Calculated properties

rhombohedral Ra2NCl in No. 166 was studied in hybrid DFT (HSE06), where its theoretical minimum direct energy gap equals 1.81 eV, its theoretical fundamental gap including spin–orbit effects equals 1.59 eV and its theoretical SOC-corrected minimum direct gap equals 1.74 eV.
Within r2SCAN+rVV10, orthorhombic AlGeTe3 in No. 36 is found to have a Bader volume averaged over Al sites of 8.8 Å³, a Bader volume averaged over Ge sites of 18.5 Å³ and a Bader volume averaged over Te sites of 41.0 Å³.
Within r2SCAN+rVV10, Na2CO3·10H2O in Cc is found to have a H–O nearest-neighbor distance of 0.97 Å, a C–O nearest-neighbor distance of 1.28 Å and a Na–O nearest-neighbor distance of 2.37 Å.
Within hybrid DFT (HSE06), monoclinic Ca3Ta2O8 in No. 15 is found to have a theoretical band gap of 5.87 eV.
Within r2SCAN+rVV10, CaInGaBi in Pmmm is found to have a B0 of 44 GPa.
Within r2SCAN+rVV10, triclinic C15H10O2 in No. 2 is found to have a convex hull distance ΔE_hull of 204 meV per atom, a cohesive energy of the solid of 5.46 eV per atom and a ρ of 1.43 g/cm³.
Within DFT (r2SCAN), cubic HfCoZnAl in No. 216 is found to have a DOS at EF of 0.18 per eV per atom.
Within r2SCAN+U, rhombohedral CaCr2HfO6 in No. 146 is found to have a rigidity modulus of 87.9 GPa, a Young's modulus E of 226 GPa, a negative ratio of transverse to axial strain of 0.29, a ρ of 6.27 g/cm³, a bulk modulus under hydrostatic loading of 170 GPa and a universal anisotropic index of 0.25.
Within DFT (r2SCAN), orthorhombic LiSr2NH2 in No. 62 is found to have a B0 of 35 GPa.
Within DFT (r2SCAN), rhombohedral Lu3Pt4 in No. 148 is found to have a mean atoms-in-molecules (AIM) charge on Lu of 1.75 e and a mean atoms-in-molecules (AIM) charge on Pt of -1.31 e.
Dy2AlGe2 in P4/mbm was studied in DFT (r2SCAN), where its Dy-5d N(EF) per eV per Dy atom equals 0.41, its Al-3p N(EF) per eV per Al atom equals 0.11, its Ge-4s N(EF) per eV per Ge atom equals 0.040 and its Ge-4p N(EF) per eV per Ge atom equals 0.17.
triclinic Fe4Te3Se in No. 1 was studied in r2SCAN+rVV10, where its volume equals 24.0 Å³ per atom.
monoclinic C20H15BrO3S in No. 4 was studied in hybrid DFT (HSE06), where its theoretical band gap equals 3.85 eV.
monoclinic Na2Ti3Cl8 in No. 12 was studied in r2SCAN+U, where its volume equals 24.5 Å³ per atom. Experimentally, Na2Ti3Cl8 (R-3m) has a volume of 24.20 Å³/atom (diffraction).
tetragonal BaCu2SbAs in No. 129 was studied in DFT (r2SCAN) (remark: metallic, and in good metals electrons carry most of the heat), where its Pugh's ductility index (B/G) equals 2.16, its longitudinal sound velocity equals 3.94 km s⁻¹, its speed of sound (transverse waves) equals 2.11 km s⁻¹, its average elastic wave velocity vm equals 2.35 km s⁻¹, its characteristic Debye temperature Θ equals 250 K and its glass limit of κ_lat equals 0.58 W m-1 K-1.
orthorhombic Hf3Pt2Si3 in No. 63 was studied in DFT (r2SCAN), where its lightness (L*) equals 74, its a* equals 1, its b* (CIELAB color) equals 1 and its chroma in the CIE L*a*b* colour space equals 2.
Within DFT (r2SCAN), monoclinic Ni3Pt2 in No. 6 is found to have a DOS at EF of 0.70 per eV per atom.
Y2Ag2Al3 in C2/m was studied in DFT (r2SCAN), where its stiffness matrix element C46 equals -1.5 GPa.
rhombohedral YNi2CuGa4 in No. 166 was studied in DFT (r2SCAN), where its interband part of Im ε(ω) at a photon energy of 0.5 eV equals 77, its interband part of Im ε(ω) at a photon energy of 0.75 eV equals 50, its interband part of Im ε(ω) at a photon energy of 1 eV equals 25, its interband part of Im ε(ω) at a photon energy of 1.25 eV equals 17, its interband part of Im ε(ω) at a photon energy of 1.5 eV equals 13 and its interband part of Im ε(ω) at a photon energy of 2 eV equals 11.
hexagonal ScFe4B in No. 191 was studied in DFT (r2SCAN), where its net magnetic moment μ equals 1.38 μ_B/atom.
Within r2SCAN+rVV10, KCuAl2Cl8 in R-3 is found to have a me* in the ab plane of 0.43 m0 and an electron mass parallel to the c-axis of 0.51 m0.
tetragonal SrRh2Si2 in No. 139 was studied in DFT (r2SCAN) (remark: metallic, and in good metals electrons carry most of the heat), where its Pugh's ductility index (B/G) equals 1.29, its longitudinal sound velocity equals 5.38 km s⁻¹, its speed of sound (transverse waves) equals 3.33 km s⁻¹, its average elastic wave velocity vm equals 3.67 km s⁻¹, its characteristic Debye temperature Θ equals 417 K and its glass limit of κ_lat equals 0.98 W m-1 K-1.
Within r2SCAN+U+rVV10, monoclinic TlCuPuBr6 in No. 15 is found to have a formation enthalpy of -1.18 eV per atom.
Within r2SCAN shifted to the HSE06 gap, trigonal Sr9H14O2 in No. 147 is found to have a photon energy at which the direct absorption coefficient reaches 1 μm⁻¹ of 3.94 eV, a theoretical absorption edge offset above Eg of 0.15 eV, a photon energy at which the direct absorption coefficient reaches 10 μm⁻¹ of 4.47 eV, a direct absorption coefficient at 589 nm of 0.00 per μm and a photovoltaic efficiency limit of a 0.5 μm film from direct optical transitions of 0.1 %.